Calculated properties

PBE+D3(BJ) predicts that a nanosheet of trigonal TiSSe (P3m1, No. 156) (5 layers thick) has a calculated band gap of 0.00 eV. PBEsol gives the (110) facet of cubic Ni2ZnCu (Fm-3m, No. 225) (t_film = 4.0 Å) a calculated band gap of 0.00 eV. GLLB-SC predicts that a nanosheet of monoclinic ordered GaTe0.5Se0.5 (Cm, No. 8) (1 monolayer) has a calculated band gap of 2.56 eV. Experiment gives GaTe0.5Se0.5 (alloy, monoclinic, C2/m) a band gap of 1.8 eV (nanostructure, photoluminescence). r²SCAN+rVV10 gives orthorhombic ScZrCo2In (Cmmm, No. 65) a calculated band gap of 0.00 eV. PBE gives the (100) surface of CdHgS2 (Pmn21) (6.3 Å film) a calculated band gap of 1.58 eV. LDA gives rhombohedral ordered Sn0.375Si0.625 (R3, No. 146) a calculated band gap of 0.00 eV. PBE+D3(BJ) gives the (0001) facet of β-trisilicon tetranitride (t_film = 5.9 Å) a calculated band gap of 2.52 eV. As measured, bulk Si3N4 (γ, spinel, Fd-3m) has a band gap of 5.05 eV. HSE06@PBE predicts that ferroelectric LiTaO3 (R3c) has a calculated band gap of 5.59 eV. In the lab, it shows a band gap of 4.7 eV. PBE+D3(BJ) predicts that the (11-20) facet of rhombohedral Ga2NP (R3m, No. 160) (t_film = 5.3 Å) has a calculated band gap of 0.67 eV. r2SCAN gives the (010) facet of orthorhombic ordered W0.5Mo0.5 (Cmme, No. 67) (t_film = 4.4 Å) a calculated band gap of 0.00 eV. r²SCAN+rVV10 predicts that the (100) surface of rutile VO2 (P42/mnm) (11.3 Å film) has a calculated band gap of 0.00 eV. When bulk VO2 (phase not stated) is measured, the band gap is 0.6 eV (insulating phase). PW91 predicts that the (0001) surface of alpha-Ga2O3 (R-3c) (6.8 Å film) has a calculated band gap of 2.90 eV. In the lab, bulk Ga2O3 (α, corundum, R-3c) shows a band gap of 5.1 eV. PBE0@PBE gives the (0001) facet of beta-trigermanium tetranitride (t_film = 6.2 Å) a calculated band gap of 2.93 eV. HSE06@PBE predicts that the (010) surface of Si2N2O (Cmc21) (11.0 Å film) has a calculated band gap of 4.65 eV. HSE06@PBE gives wurtzite gallium mononitride a calculated band gap of 3.21 eV. Measurements on it find a band gap of 3.4 eV (wurtzite, optical). MS2 gives rhombohedral GeTiO3 (R-3, No. 148) a calculated band gap of 1.28 eV. PBEsol gives the (010) facet of orthorhombic In2GaAsSb2 (Imm2, No. 44) (t_film = 11.4 Å) a calculated band gap of 0.00 eV. PBE0@PBE predicts that Na4AgCl5 (Immm) has a calculated band gap of 4.98 eV. HSE06@PBE predicts that SnGeSb4Te8 (C2/m) (remark: doubtful: the step to a band edge, which was taken from another method's bands, may not hold here) has a calculated band gap of 0.29 eV. rSCAN gives the (10-10) facet of w-indium mononitride (t_film = 12.4 Å) a calculated band gap of 0.35 eV. When bulk InN (wurtzite, P63mc) is measured, the band gap is 0.7 eV (298 K, approximate). r²SCAN+D3(BJ) predicts that the (11-20) facet of hexagonal ScGa3C3 (P-6m2, No. 187) (t_film = 5.1 Å) has a calculated band gap of 0.00 eV. HSE06 gives the (100) surface of SiO2 (Pna21) (10.2 Å film) a calculated band gap of 3.99 eV. When bulk SiO2 (quartz, P3121) is measured, the band gap is 9.3 eV (single crystal, 298 K, indirect). HSE06@PBE gives trigonal AlBNP (P3m1, No. 156) a calculated band gap of 2.12 eV. HSE06@PBE gives the (110) facet of B3 magnesium selenide (t_film = 10.5 Å) a calculated band gap of 3.65 eV. In experiments on bulk MgSe (zinc blende, F-43m), the band gap is 4.05 eV (300 K). WC predicts that the (010) facet of orthorhombic Hf2ZrCN2 (Imm2, No. 44) (t_film = 6.9 Å) has a calculated band gap of 0.00 eV. PBEsol gives hexagonal MgBC (P-6m2, No. 187) a calculated band gap of 0.00 eV. HSE06@PBE gives the (010) facet of monoclinic CaMgC4 (Cm, No. 8) (t_film = 5.5 Å) a calculated band gap of 3.68 eV. HSE06@PBE predicts that tetragonal gallium orthotantalate (I41/amd, No. 141) has a calculated band gap of 5.74 eV. As measured, GaTaO4 (P2/c) has a band gap of 4.61 eV (powder, diffuse reflectance). WC gives the (010) facet of β-zirconium monosilicide (t_film = 5.0 Å) a calculated band gap of 0.00 eV. Experimentally, bulk ZrSi (B27, Pnma) has a band gap of 0 eV (metallic, no gap). PBEsol+D3(BJ) gives B1 cadmium monoxide a calculated band gap of 0.00 eV. As measured, it has an optical gap of 2.1 eV (mostly optical gaps, may exceed electronic gap). rSCAN gives BN (F-43m) a calculated band gap of 5.02 eV. In the lab, it shows a band gap of 6.36 eV (cubic, indirect). HSE06@PBE gives the (10-10) surface of wurtzite BP (P63mc) (8.3 Å film) a calculated band gap of 1.49 eV. Experiment gives bulk BP (F-43m) a band gap of 2.0 eV (298 K).